β-NbBiO₄ was studied in HSE06, where its calculated maximum gap around the Fermi energy equals 3.681 eV and its calculated HOMO-LUMO energy gap ΔEHL equals 3.681 eV. When NbBiO4 (P-1) is measured, the optical gap is 3.36 eV (at an unstated temperature, by diffuse reflectance, on a polycrystal). A Pb substitutional on Ga (PbGa) in Ga₂Ca₃P₄ (C2/c) (25% Pb doping) was studied in r²SCAN, where its calculated maximum gap around the Fermi energy equals 0.440 eV and its calculated HOMO-LUMO energy gap ΔEHL equals 0.000 eV. A Pb substitutional on Sc (PbSc) in Al₃ScC₃ (P6₃/mmc) (1-in-6 replacement) was studied in HSE06, where its calculated maximum gap around the Fermi energy equals 0.336 eV and its calculated HOMO-LUMO energy gap ΔEHL equals 0.000 eV. Al₆P₃AsSb₂ (Pm) was studied in ωB97X, where its calculated maximum gap around the Fermi energy equals 5.888 eV and its calculated HOMO-LUMO energy gap ΔEHL equals 5.888 eV. Within B3PW91, a neutral P vacancy (6-fold site) in Cs3RbAu2P2 (Pm) (32-atom cell) is found to have a calculated maximum gap around the Fermi energy of 0.855 eV and a largest on-site spin moment of 0.019 Bohr magnetons. Within r2SCANh, Sb substituting for S (next to 1 Be and 3 Zn) in BeCdZn2S4 (R3m) (1 in 16) (remark: doubtful: a missing or small moment may come from starting with too little spin, or none) is found to have a calculated maximum gap around the Fermi energy of 1.398 eV, a calculated HOMO-LUMO energy gap ΔEHL of 0.000 eV, a total magnetic moment per cell of 0.000 Bohr magnetons and a largest on-site spin moment of 0.000 Bohr magnetons. Within optB88-vdW, Zn8AgSe9 (R3m) (far pair) is found to have a calculated maximum gap around the Fermi energy of 1.021 eV and a calculated HOMO-LUMO energy gap ΔEHL of 0.000 eV. Within r2SCANh, Sn₂RbCl₅ (Fmmm) is found to have a calculated maximum gap around the Fermi energy of 3.933 eV and a calculated HOMO-LUMO energy gap ΔEHL of 3.933 eV. ordered In₀.₄Ga₀.₆N (I4̄m2) was studied in B1WC, where its calculated maximum gap around the Fermi energy equals 1.549 eV and its calculated HOMO-LUMO energy gap ΔEHL equals 1.549 eV. Experimentally, In0.4Ga0.6N (alloy, P63mc) has a band gap of 2.05 eV (film, optical transmission). As substituting for Te in Ge2SeTe (R3m) (1 in 7) was studied in PBEsol, where its calculated maximum gap around the Fermi energy equals 0.392 eV and its calculated HOMO-LUMO energy gap ΔEHL equals 0.000 eV. Within evGW0@PBEsol, AlAgSSe (I2₁2₁2₁) is found to have a calculated maximum gap around the Fermi energy of 2.433 eV and a calculated HOMO-LUMO energy gap ΔEHL of 2.433 eV. Within evGW0@r2SCAN, neutral Cd on the Zn site (CdZn) (site 1 of 3) in ordered Cd₀.₆₂₅Zn₀.₃₇₅Se (Cm) (cell size N_atoms = 32) is found to have a calculated maximum gap around the Fermi energy of 1.689 eV and a calculated HOMO-LUMO energy gap ΔEHL of 1.689 eV. I substituting for Te (site 2 of 2) in TeS (P212121) (1 in 16) was studied in LDA, where its calculated maximum gap around the Fermi energy equals 0.324 eV and its calculated HOMO-LUMO energy gap ΔEHL equals 0.000 eV. Within r²SCAN, an Ag substitutional on Pb (AgPb) (site 2 of 3) in CdPb₆Te₇ (I4/mmm) (1-in-12 replacement) (remark: doubtful: the moment doesn't fit the electron count, so bands are partly filled on this k-mesh) is found to have a calculated maximum gap around the Fermi energy of 0.325 eV and a calculated HOMO-LUMO energy gap ΔEHL of 0.000 eV. Within HSE06, a neutral S-site vacancy (VS) (3-fold site) in Sn₂CaS₄ (Ama2) (cell size N_atoms = 28) is found to have a calculated maximum gap around the Fermi energy of 1.912 eV and a calculated HOMO-LUMO energy gap ΔEHL of 1.912 eV. A Pd substitutional on Sn (PdSn) in 2H-SnS₂ (P3̄m1) (1-in-9 replacement) was studied in r²SCAN, where its calculated maximum gap around the Fermi energy equals 1.397 eV and its calculated HOMO-LUMO energy gap ΔEHL equals 1.397 eV. Experimentally, SnS2 (P-3m1) has a band gap of 2.22 eV (single crystal, n-type, grown by chlorine vapor transport). Within DD-r2SCANH, Pb substituting for Si in β-Sr2SiO4 (P21/c) (1 in 4) is found to have a calculated maximum gap around the Fermi energy of 5.796 eV and a calculated HOMO-LUMO energy gap ΔEHL of 5.796 eV. A neutral Pb-site vacancy (VPb) (site 1 of 3) in Pb₃MgS₂Se₂ (Pmm2) (cell size N_atoms = 32) was studied in r²SCAN, where its calculated maximum gap around the Fermi energy equals 0.675 eV and its calculated HOMO-LUMO energy gap ΔEHL equals 0.000 eV. PtHf₃Se₈ (P3̄m1) was studied in HSE06+D3(BJ), where its calculated maximum gap around the Fermi energy equals 0.738 eV and its calculated HOMO-LUMO energy gap ΔEHL equals 0.738 eV. VB2F8 (C2/m) was studied in HSE06+D3(BJ), where its calculated maximum gap around the Fermi energy equals 5.125 eV, its calculated HOMO-LUMO energy gap ΔEHL equals 5.125 eV and its largest on-site spin moment equals 2.466 Bohr magnetons. Within HSEsol, an O substitutional on S (OS) (3-fold site) in ordered Sn₀.₂Ge₀.₈S₀.₄Te₀.₆ (Cm) (1-in-6 replacement) (remark: doubtful: the cells may differ in a second way, such as a distortion that only some of them made, so their differences needn't come from the stated change) is found to have a calculated maximum gap around the Fermi energy of 1.068 eV and a calculated HOMO-LUMO energy gap ΔEHL of 1.068 eV. A Te substitutional on S (TeS) (4-fold site) in MgS₂O₇ (P1̄) (1-in-8 replacement) was studied in GW (G₀W₀@r2SCAN), where its calculated maximum gap around the Fermi energy equals 7.481 eV and its calculated HOMO-LUMO energy gap ΔEHL equals 7.481 eV. NaC₄N₃ (P1̄) was studied in HSE06, where its calculated maximum gap around the Fermi energy equals 4.949 eV and its calculated HOMO-LUMO energy gap ΔEHL equals 4.949 eV. A neutral Ti-site vacancy (VTi) (site 1 of 3) in Ti₆Rb₂O₁₃ (C2/m) (cell size N_atoms = 42) was studied in HISS, where its calculated maximum gap around the Fermi energy equals 3.877 eV, its calculated HOMO-LUMO energy gap ΔEHL equals 3.877 eV, its total magnetic moment per cell equals 2 Bohr magnetons and its largest on-site spin moment equals 0.684 Bohr magnetons.